With DFT-HSE06, we obtain for triclinic Mg₃MoN₄ (magnesium molybdenum nitride) in P-1 a computed bandgap of 2.0 eV. With r2SCAN+rVV10, we obtain for alpha-MnTe in P6₃/mmc an incompressibility of 56 GPa. In experiments on it, the bulk modulus is 54 GPa. Calculations on the (11-2) facet of monoclinic Zr₄RuSi₄ (zirconium ruthenium silicide) in C2/m with DFT-r2SCAN yield an electron work function of 4.3 eV. Calculations on trigonal CoSiTe₄ in P-3m1 with r2SCAN+rVV10 yield a formation energy per atom of -0.1 eV/atom. With DFT-r2SCAN, we obtain for Ba5P2F4 in P3m1 a net magnetic moment μ of 0.0 μ_B/atom. With DFT-r2SCAN, we obtain for hexagonal TiWC₂ (titanium tungsten carbide) in P6₃/mmc a modulus of elasticity in shear of 232.6 GPa and a Young's modulus (Y) of 566 GPa. Calculations on monoclinic ScVO₄ (scandium vanadium oxide) in P2₁ with DFT-HSE06 yield a computed minimum direct band gap of 3.27 eV. Experiment gives ScVO4 (I41/amd) an optical gap of 3.49 eV (77 K, lowest band of the luminescence excitation spectrum). With r2SCAN+rVV10, we obtain for rhombohedral CoAlCrBSe₆ in R3 an atomic volume of 19 Å³ per atom. Calculations on the (001) facet of orthorhombic NbCr₂C₂ (niobium chromium carbide) in Cmcm with DFT-r2SCAN yield a γ_surf of 1.9 J/m2. Calculations on monoclinic SnGe₅Si in P2₁ with DFT-r2SCAN yield a density ρ of 5.07 g/cm3, an E_hull (compound itself excluded from the hull) of 44 meV atom⁻¹ and a cohesive energy of 3.86 eV/atom. With optB86b-vdW, we obtain for AcInSeS in I-4m2 a density ρ of 6.07 g/cm3 and an E_hull (compound itself excluded from the hull) of 146 meV atom⁻¹. With r2SCAN+rVV10, we obtain for rhombohedral InSb₃ (indium antimonide) in R-3m an atomic volume of 29 Å³ per atom. Calculations on hexagonal MgBeC (magnesium beryllium carbide) in P6₃/mmc with r2SCAN+rVV10 yield a formation energy per atom of 0.0 eV/atom. Calculations on SrCoO2F in P4/nmm with r2SCAN+U yield a computed bandgap of 1.6 eV. With r2SCAN+U, we obtain for cubic KCo₃Ru₄O₁₂ (potassium cobalt ruthenium oxide) in Im-3 a formation energy per atom of -1.3 eV/atom. With r2SCAN+rVV10, we obtain for Cr3TeSe2 in R-3m (remark: with spin-orbit coupling) an E_hull (compound itself excluded from the hull) of 62 meV atom⁻¹. Calculations on Cu3NiAl4Se8 in P-4 with DFT-r2SCAN yield a density ρ of 4.76 g/cm3, an E_hull (compound itself excluded from the hull) of 34 meV atom⁻¹ and a cohesive energy of 3.90 eV/atom. With DFT-r2SCAN, we obtain for monoclinic Ba₅CuC₂O₂ in C2/m (remark: the magnetic order is undecided) a net magnetic moment μ of 0.0 μ_B/atom. Calculations on the (212) surface of Fe7Co3Al10 in P2/m with DFT-PBEsol yield an electron work function of 4.7 eV. With r2SCAN+U, we obtain for monoclinic TiGeRuO₆ in P2₁/c a density ρ of 5.77 g/cm3 and an E_hull (compound itself excluded from the hull) of 2 meV atom⁻¹. Calculations on tetragonal TaV₃Al₁₂ intermetallic in P4₂/mnm with DFT-r2SCAN yield an incompressibility of 135 GPa. Calculations on HoMnPS in C2/m with r2SCAN+rVV10 (remark: 4f moments left out) yield a net magnetic moment μ of 0.0 μ_B/atom. Calculations on monoclinic SrMgIn₂O₅ (strontium magnesium indium oxide) in P2₁/m with DFT-r2SCAN yield a formation energy per atom of -2.3 eV/atom. Calculations on Be4P2S in I-4m2 with DFT-r2SCAN yield a density ρ of 2.29 g/cm3, an E_hull (compound itself excluded from the hull) of 12 meV atom⁻¹ and a cohesive energy of 4.13 eV/atom.